Crystal & Symmetry & System & measured & Functional & Remark & V/N [Å³ per atom] \\
\hline
Co₄NiTi & F4̄3m & - & - & r2SCAN & doubtful & 11.8 \\
1T-TiS2 & P-3m1 & - & volume = 18.96 Å³/atom (diffraction) & r²SCAN+rVV10 & - & 19.2 \\
InCu₂Au & P4/mmm & - & - & PBEsol & - & 15.1 \\
VTi₃CN₃ & P4mm & - & - & HSE06 & - & 9.3 \\
CuNiSc & Imma & - & - & r2SCAN & - & 14.0 \\
D019 AlZr₃ & - & - & AlZr3 (Pm-3m): volume = 21.18 Å³/atom (diffraction) & r²SCAN+rVV10 & - & 20.9 \\
MgMnPt2 & Pmmm & +0.75% uniaxial strain along [110] & - & PET-OMat-S (machine-learned potential) & - & 15.5 \\
CdBaOSe & P6₃mc & - & - & rMS-RPBEl & - & 26.4 \\
Zr₂MgO₅ & Cmcm & - & - & PET-MAD-S 1.6 (machine-learned potential) & - & 13.5 \\
Pd₄Nb & I4/m & -1% (001) biaxial strain & - & r2SCAN & - & 15.1 \\
ZnGa2SiN4 & I-42m & - & - & r2SCAN & - & 10.8 \\
CrRu3 & Pm-3m & - & - & PBEsol & - & 12.9 \\
ordered In₀.₈Al₀.₂As & R3m & - & - & HISS & - & 26.8 \\
BaCuInSn2 & Imm2 & - & - & GAM & - & 28.7 \\
Sn₄Rh₄CaSr & Cmmm & ε_[001] = -1.5%, uniaxial & - & HSE12s & - & 21.8 \\
cubic BaF₂ & - & relaxed from C2/m & volume = 19.86 Å³/atom (diffraction) & BLYP & - & 20.9 \\
Ti₂ZrC & C2/m & - & - & HSE06 & - & 15.8 \\
Ag₄Rh & I4/m & - & - & BLYP & - & 18.3 \\
Pt2Si & I4/mmm & -2% uniaxial strain along [001] & unstrained Pt2Si (I4/mmm): volume = 15.49 Å³/atom (diffraction) & r2SCAN & - & 15.3 \\
InNiAu₂ & I4/mmm & - & - & r2SCAN & - & 16.5 \\
ordered Ga₀.₄Al₀.₆P & R3m & - & - & r2SCAN & - & 20.4 \\
SnIn₂F₄ & I4/mmm & - & - & vdW-DF2 & - & 21.7 \\
Ni₂Ir₂V & C2/m & - & - & vdW-DF3-opt1 & - & 12.5 \\
In2GaAlSb3P & Cm & - & - & rMS-RPBEl & - & 30.2 \\
AlGaIn₃P₅ & R3m & - & - & GFN1-xTB (tight binding) & - & 24.5 \\
Th2N2Se & P-3m1 & +1% uniaxial strain along [1-100] & - & r2SCAN & - & 20.4 \\
Sn₄S₂TeSe & Pm & - & - & LDA & - & 25.4 \\
wurtzite ZnSe & - & - & volume = 22.39 Å³/atom (diffraction) & LDA & - & 22.2 \\
BeCs₄As₂ & R3̄m & - & - & PBEsol & - & 41.2 \\
Ir3Zn & P4/mmm & - & - & r2SCAN & - & 14.0 \\
Ga3B4P7 & I-4m2 & at 1.5 GPa & - & r²SCAN+rVV10 & - & 14.8 \\
ordered Zr₀.₅Ti₁.₅Ge & I4mm & - & - & PBEsol & - & 16.7 \\